Calculated properties

## Dy2Pt4Ga3 (space group Cmce)
PBEsol, quasi-harmonic to first order results
average linear thermal expansion coefficient at room temperature (PBEsol): 11.4 ×10⁻⁶ K⁻¹
average αL (PBEsol, 300–1000 K): 11.7 ×10⁻⁶ K⁻¹
GGA-PBEsol mean Grüneisen coefficient at room temperature: 2.22
thermal pressure coefficient αK_T at room temperature (PBEsol): 5.16 MPa/K

## LuAgS2 (space group Pnma)
r²SCAN results
E_form: -1.51 eV per atom

## Mg2RuH4 (space group Cmcm), temperature: 600, bands: hse06, doping: 21
Boltzmann transport at a constant relaxation time (r2SCAN's bands fitted to HSE06's, with spin-orbit coupling) results
thermopower at 600 K for hole doping of 10²¹ cm⁻³ within the constant scattering time approximation: 52 μV/K
hole conductivity effective mass at p = 10²¹ cm⁻³ and 600 K: 0.80 m_0
Nv*K* at 600 K for a hole density of 10²¹ cm⁻³: 1.1
p-type power factor maximised over carrier concentration at 600 K for a 10 fs scattering time: 9.7 μW/(cm K²)
best-axis power factor S²σ at optimal hole doping at 600 K for a relaxation time of 10 fs: 19.4 μW/(cm K²)
p-type power factor anisotropy at 600 K (best-axis peak over worst-axis value at the same doping): 5.1

## Cs2AgP (space group Cmcm), temperature: 300
Boltzmann equation in PET-MAD, on a structure that the potential relaxed and DFT didn't results
mean LTC at room temperature (phonon Boltzmann equation, machine-learned force field): 0.79 W m-1 K-1
lattice thermal conductivity (LTC) along the highest-LTC direction, MLFF-based BTE, 300 K: 1.00 W m-1 K-1
min. principal κL (300 K, BTE, MLIP): 0.68 W m-1 K-1
MLIP-based Boltzmann-transport lattice thermal conductivity anisotropy (highest/lowest direction) at room temperature: 1.47
isotopically pure mean κL at room temperature (MLIP, BTE): 0.79 W m-1 K-1
MLIP-BTE average phonon linewidth normalized by frequency at room temperature: 3.9 %

## Na3Au (space group Fm-3m)
r²SCAN results
volume: 23.8 A^3/atom

## NaSrSCl (space group P4/mmm)
optB86b-vdW results
density: 2.92 g/cm3
energy above the lowest-energy combination of other phases: 58 meV per atom

## MgGa2Br8 (space group P-3m1)
r2SCAN+rVV10 results
E_form: -1.11 eV per atom

## RbBO2 (space group R-3m)
r²SCAN results
total (electronic + ionic) dielectric constant: 3.8

## Cs2TlGaF6 (space group Fm-3m)
HSE06 results
computed direct band gap: 6.63 eV

## WSe2 (space group C2/m)
r2SCAN+rVV10 results
volume: 21.3 A^3/atom
experiment: WSe2 (P63/mmc): volume 20.26 Å³/atom (diffraction)

## ordered Hf0.5Zr0.5O2 (space group I-4m2)
r²SCAN results
high-frequency dielectric constant: 4.00
lowest optical phonon frequency ω_opt(Γ): 131 cm-1
wavenumber of the highest vibrational mode at the Brillouin zone center with TO–LO splitting: 781 cm-1
average polar-mode frequency ⟨ω⟩: 351 cm-1

## AlN
HSE06 results
computed direct band gap: 5.62 eV
density: 3.28 g/cm3
energy above the lowest-energy combination of other phases: -1506 meV per atom
experiment: band gap 6.2 eV (2H, direct), density 3.26 g/cm³ (2H)